PET-OMAD-S (machine-learned potential) run on CaMg2Sb2 (space group P-3m1), at 1 GPa finished: volume = 27.0 Å³/atom; vs experiment: CaMg2Sb2 (P-3m1) at ambient pressure: volume 28.51 Å³/atom (diffraction)
LDA run on Rh2CuAl (space group P4/mmm) finished: volume = 12.5 Å³/atom
SevenNet-0 (machine-learned potential) run on AuAg2In (space group P3m1) finished: volume = 19.7 Å³/atom
PBEsol run on rutile zinc(II) fluoride, at 3 GPa finished: volume = 11.3 Å³/atom; vs experiment: ZnF2 (P42/mnm) at ambient pressure: volume 11.55 Å³/atom (diffraction)
r2SCAN run on VNbCO (space group P3m1) finished: volume = 10.1 Å³/atom
GFN1-xTB (tight binding) run on white tin (elemental tin) finished: volume = 22.2 Å³/atom; vs experiment: volume 27.05 Å³/atom (diffraction)
PBE+D3(BJ) run on wurtzite magnesium monosulfide finished: volume = 22.7 Å³/atom; vs experiment: MgS (Fm-3m): volume 17.61 Å³/atom (diffraction)
LDA run on Na4MgZn3As4 (space group I-42m) finished: volume = 19.7 Å³/atom